Sc3HfRu8 [R3m] was studied in PET-OMat-S (machine-learned potential), where its volume equals 16.4 Å³/atom.
Within DFT-PBE, Nb4N5 [I4/m] (-4.5% biaxial strain in the (100) plane, other dimensions held) is found to have a mean distance to the nearest neighbour of 2.041 Å, a shortest distance from N to its first shell of neighbours of 2.013 Å and a longest distance from N to its first shell of neighbours of 2.209 Å.
TiSi$_{2}$O$_{6}$ [C2, no. 5] (-0.75% biaxial strain in the (001) plane) was studied in MACE-MPA-0+D3(BJ) (machine-learned potential), where its energy relative to the unstrained cell equals 0.347 meV/atom and its mean in-plane stress, positive in tension equals -0.503 GPa.
Experimentally, Li2Ga (Cmcm) has a formation enthalpy of -73.8 kJ/mol (by direct reaction calorimetry). Li2Ga [P63/mmc] was studied in PET-MAD-S 1.6 (machine-learned potential), where its formation energy equals -0.19 eV/atom.
CuMnS$_{2}$ [R$\bar{3}$m, no. 166] was studied in MACE-MPA-0 (machine-learned potential), where its volume equals 16.7 Å³/atom.
Within DFT (r2SCAN), Ti$_{2}$ZrN$_{3}$ [P2/m, no. 10] is found to have a mean distance from the Ti site to its 6 nearest neighbours of 2.172 Å.
VSn$_{2}$S$_{6}$ [P$\bar{3}$m1, no. 164] (-1% uniaxial strain along [11-20]) was studied in PBE+D3(BJ), where its net magnetic moment equals 0.11 μB/atom.
Ti [Im$\bar{3}$m, no. 229] was studied in LDA (VWN), where its density of states within about 0.2 eV of the Fermi level equals 2.292 states/eV per atom and its mean Fermi velocity equals 2.966 10⁵ m/s.
Within PET-MAD-S 1.6 (machine-learned potential), ScGaAlN3 [P3m1] is found to have a lowest optical phonon at the zone centre (negative if imaginary) of 140.5 cm⁻¹.
NaMgAs [P4/nmm, no. 129] was studied in DFT (LDA), where its calculated band gap equals 0.79 eV.
Experiment gives MnSe (F-43m) a volume of 24.64 Å³/atom (diffraction). β-MnSe was studied in AM05 (remark: not the ground state), where its volume equals 25.2 Å³/atom.
Hf$_{3}$NbO$_{8}$ [Amm2, no. 38] (+2.25% biaxial strain in the (001) plane) was studied in CHGNet 0.3.0 (machine-learned potential), where its volume equals 11.6 Å³/atom.